Simulation summary

Q: What does DFT-PBEsol give for tetragonal Ti₈Li₃O₁₆ (space group P4̄m2)?
A: The volume per atom is 10.8 Å³ per atom.

Task: estimate the PBE+U result for triclinic NiRb₄Si₂O₇ (space group P1̄).
Answer: volume per atom 19.4 Å³ per atom

Task: estimate the DFT-PBEsol result for rock salt zirconium nitride (space group Fm3̄m) (-0.75% uniaxial strain along [001]).
Answer: volume per atom 11.8 Å³ per atom
In experiments on unstrained ZrN (Fm-3m), the volume is 11.99 Å³/atom (diffraction).

Task: estimate the CHGNet 0.3.0 (machine-learned potential) result for orthorhombic PtCoRuSi₆ (space group Imm2) (remark: doubtful: it relaxed to a cell whose proportions differ from the given one's by over 8%).
Answer: volume per atom 14.4 Å³ per atom

Task: estimate the DFT-PBE result for VHI (space group P63/mmc) (at 6 GPa).
Answer: volume per atom 20.9 Å³ per atom

Task: estimate the SevenNet-0 (machine-learned potential) result for rhombohedral MoHfCN (space group R3m).
Answer: volume per atom 11.0 Å³ per atom

Task: estimate the PBE+D3(BJ) result for CuAu-ordered Ga₂PAs (-0.5% uniaxial strain along [001]).
Answer: volume per atom 21.5 Å³ per atom

Task: estimate the DFT (r2SCAN) result for triclinic GeSiS₂Se₂ (space group P1) (P1 order with 58% unlike pairs).
Answer: volume per atom 25.3 Å³ per atom